| formula | space group | method | result | experimental value |
|---|---|---|---|---|
| CrBeCe3S7 | P63 | hybrid DFT (HSE06) | computed smallest direct gap 2.12 eV | - |
| SrAs2O6 | P-31m | GW (G0W0 from r²SCAN) | computed smallest direct gap 6.86 eV; Z(VBM) 0.79; spectral weight of the quasiparticle peak at the CBM 0.84; computed SOC-corrected band gap 6.56 eV; computed Eg^dir (with SOC) 6.85 eV | - |
| Li2O (lithium oxide) | P42/mnm | hybrid DFT (HSE06) | computed smallest direct gap 5.21 eV; computed SOC-corrected band gap 5.21 eV | Li2O (Fm-3m): band gap 8.0 eV |
| AlMnLi2S4 | P2/m | hybrid DFT (HSE06) | computed smallest direct gap 0.98 eV | - |
| Ag2RbCs3F9 | P-3m1 | hybrid DFT (HSE06) | computed smallest direct gap 1.08 eV | - |
| Al7Ca6O16F | I-42d | hybrid DFT (HSE06) | computed smallest direct gap 5.45 eV; computed SOC-corrected band gap 5.44 eV | - |
| RbSbS2 | P-1 | hybrid DFT (HSE06) | computed smallest direct gap 2.71 eV; computed SOC-corrected band gap 2.67 eV; computed Eg^dir (with SOC) 2.69 eV | - |
| Rb4As2Se5 | Cm | r²SCAN+rVV10 | computed smallest direct gap 2.03 eV | - |